First-principles data

1. NbWS₃Te (P3m1), As_S center (site 1 of 3), on 1 of 12 sublattice sites: DFT (PBEsol) (remark: doubtful: it includes the strain energy of another functional's geometry) substitution energy 2.1 eV
2. monoclinic GaAlO₃: SevenNet-l3i5 (machine-learned potential) enthalpy of formation -2.4 eV per atom
3. SnSi₂Ge₃ (I4̄m2), neutral V_Si center, 30 atoms per supercell: DFT (PBEsol) avg. 1NN radial relaxation around the defect (+ outward, − inward) -0.430 Å, maximum host-atom displacement Δr_max 0.606 Å
4. CdZn₃Te₄ (Pm): r2SCAN+D3(BJ) relative permittivity εr (electronic contribution, averaged over directions) 7.588, polarization-averaged long-wavelength refractive index 2.755
5. HgTe, (110) film, about 7 Å thick: DFT (PBE) electron affinity χ 4.2 eV
6. ScGe₂SbSe₅ (P3m1): DFT (LDA) hole effective mass (harmonic mean over directions) 0.729 m0
7. L12 Ni3Fe (Pm-3m), (111) surface, 4.1 Å film: vdW-DF-cx net magnetization 1.2 Bohr magnetons per atom
8. HfZrS₂Te₂ (Pm), neutral V_Zr center, 24 atoms per supercell: r2SCAN+D3(BJ) density of states within about 0.4 eV of the Fermi energy 0.319 states/eV per atom
9. K₄Pb₂P₂BrCl (Immm): SevenNet-l3i5 (machine-learned potential) (remark: doubtful: it relaxed to a cell whose proportions differ from the given one's by over 8%) aggregate shear-wave velocity VS 1.597 km s⁻¹, elastic Debye temperature θD 161.9 K
10. EuAl₂Si₂(112̄0) slab (P3̄m1), 4.2 Å slab: DFT (PBE) (remark: doubtful) density of states within about 0.2 eV of the Fermi energy 0.599 states/eV per atom, degree of spin polarisation around EF 80.68 %
11. Fe2CoPd (P4/mmm): DFT (PBE) net magnetization 1.9 Bohr magnetons per atom
12. Cd₃Zn₂O₅ (R3̄m): DFT (PBEsol) a-axis length 3.183 Å, c 39.54 Å
13. LiP₅(100) slab (Pna2₁), 15.7 Å slab: DFT (PBE) electron affinity χ 3.8 eV
14. Ga4P2AsSb (Cm), (010) surface, 6.0 Å film: DFT (LDA) VBM depth below vacuum 5.2 eV
15. nickelous oxide (Fm3̄m): vdW-DF2 (remark: doubtful) density of states within about 0.4 eV of the Fermi energy 0.910 states/eV per atom
16. 1T-HfSe2 (P-3m1), sheet, 2 layers: r2SCAN+rVV10 theoretical minimum direct band gap 1.737 eV; vs lab value: bulk HfSe2 (1T, P-3m1): smallest direct gap 2.02 eV (reflectivity)